Compound; Symmetry; Case; experimental value; Theory; Result
potassium tantalate (KTaO₃); Cmmm, #65; -; KTaO3 (Pm-3m): smallest direct gap 4.15 eV (295 K, spectroscopic ellipsometry); HSE06; "computed minimum direct energy gap 4.327 eV; orientationally averaged effective hole mass (harmonic average) 2.038 m_e"
β-nickel oxalate; -; -; -; r²SCANh; "computed minimum direct energy gap 3.929 eV; maximum local spin moment 1.738 μ_B"
Sr₄PBiO; I4mm, #107; -; -; HSE06; computed minimum direct energy gap 1.741 eV
spinel magnesium cobaltite; -; -; -; r²SCAN+rVV10; computed minimum direct energy gap 1.709 eV
SnSe; I4/m; at 1 GPa; SnSe (orthorhombic, Pnma) at ambient pressure: smallest direct gap 1.2 eV (300 K); HSE06; computed minimum direct energy gap 1.657 eV
Cs₆TeSO₈F₂; F4̄3m, #216; +3% (111) biaxial strain; -; HSE06; "computed minimum direct energy gap 4.072 eV; E_strained − E_unstrained 4.605 meV/atom; ⟨σ∥⟩ (tension positive) 1.043 GPa"
Rb₂CaMgSb₂; P4̄m2, #115; [001] axis strained uniaxially by +1%; -; evGW0@r²SCAN; computed minimum direct energy gap 2.239 eV
KYHfTiO6; F-43m; -; -; LDA; computed minimum direct energy gap 2.193 eV
Mg2Zn4Se5Te; Cm; +2% biaxial strain in the (100) plane; -; LDA; computed minimum direct energy gap 0.836 eV
bismuth selenide (Bi₂Se₃); C2/m, #12; -; Bi2Se3 (tetradymite, R-3m): band gap 0.27 eV (298 K); vdW-DF2; computed minimum direct energy gap 0.393 eV
lanthanum arsenate (LaAsO₄); I4₁/amd, #141; -; -; HSE06; computed minimum direct energy gap 6.109 eV
Ba₅SrTi₄O₁₄; Amm2, #38; pressure: 3 GPa; -; PBEsol; computed minimum direct energy gap 1.934 eV